Calculated properties

crystal, space group, system, theory, remark, result, experiment
ZrSnO4, Cmmm, -3% biaxial strain in the (010) plane, MACE-MPA-0 (machine-learned potential), -, strain energy per atom 38.92 meV atom⁻¹; average in-plane stress (tensile positive) -16.85 GPa, -
In, Fm-3m, -, AM05, -, DOS within ~0.2 eV of E_F 0.453 states/eV per atom; average band velocity magnitude at E_F 14.65 10⁵ m/s, -
niobium(V) chloride, "Immm, no. 71", -, PBE+D3(BJ), -, volume per atom 25.2 A^3/atom, NbCl5 (C2/m): volume = 26.88 Å³/atom (diffraction)
CoPtCu, "P3m1, no. 156", -0.8% biaxial strain in the (0001) plane, DFT (PBE), -, net magnetic moment μ 0.62 μ_B/atom, -
Lu3AsSe3, "R3m, no. 160", -, PET-OMat-S (machine-learned potential), without LO-TO splitting, highest optical phonon frequency at Γ 190 cm^-1, -
mullite-type Bi2Al4O9, -, -1% biaxial strain in the (001) plane, LAK, -, calculated minimum direct band gap 3.259 eV, -
cubic perovskite CsHgF3, Pm-3m, +2.4% biaxial strain in the (001) plane, DFT (PBEsol), -, strain energy per atom 5.715 meV atom⁻¹; average in-plane stress (tensile positive) 2.203 GPa, -
Li7VAs4, "C2/c, no. 15", -, hybrid DFT (HSE06), -, calculated band gap E_g 1.72 eV, -
ordered ZnS0.5Se0.5, "R3m, no. 160", -, MACE-MPA-0 (machine-learned potential), -, bulk modulus K 62 GPa, -
WRuIr2O8, "Cmmm, no. 65", -3% biaxial strain in the (100) plane, DFT (PBE), -, DOS within ~0.4 eV of E_F 0.397 states/eV per atom; strain energy per atom 41.12 meV atom⁻¹; average in-plane stress (tensile positive) -20.45 GPa, -
ZrSiC2, "P6_3mc, no. 186", -, DFT (LDA), -, ΔH_f 0.01 eV/atom, -
GdPd3Ga2, "P6/mmm, no. 191", -, PBE+U, -, volume per atom 18.4 A^3/atom, -
ScGaAl2N4, "Pm, no. 6", -, MACE-MPA-0 (machine-learned potential), -, bulk modulus K 161 GPa, -
W2P, I41/amd, -, revPBE, doubtful: it includes the strain energy of another functional's geometry, ΔH_f 0.47 eV/atom, -
InGa5P3As3, "Pm, no. 6", -, PBE0@PBE, -, calculated minimum direct band gap 2.163 eV, -
KHgCO3F, "P-6m2, no. 187", -, PET-OMat-S (machine-learned potential), -, min. optical phonon freq. at Γ (imag. as negative) -246.2 cm^-1, -
YSc2N3, C2/m, +1.5% biaxial strain in the (001) plane, MACE-MPA-0+D3(BJ) (machine-learned potential), without LO-TO splitting, highest optical phonon frequency at Γ 614 cm^-1, -
Sc2GaAlO6, R3, -, DFT (r2SCAN), -, ΔH_f -3.23 eV/atom, -
CoRh, "P-6m2, no. 187", -, DFT (PBE), -, net magnetic moment μ 1.22 μ_B/atom, -
ordered CuCl0.75Br0.25, "P3m1, no. 156", -, DFT (PBEsol), -, ΔH_f -0.38 eV/atom, -
CrTaNb4N6, "P3m1, no. 156", -, DFT (PBE), -, ΔH_f -1.00 eV/atom, -
chromium trichloride, "R-3, no. 148", on the lattice of CrBr3, r²SCAN+rVV10, without LO-TO splitting, highest optical phonon frequency at Γ 346 cm^-1, -
WMo3S6Te2, "Imm2, no. 44", -3% biaxial strain in the (010) plane, r²SCAN+D3(BJ), -, volume per atom 19.1 A^3/atom, -
KCu3O2, R-3m, -, WC, -, effective mass of electrons 1.37 m0, -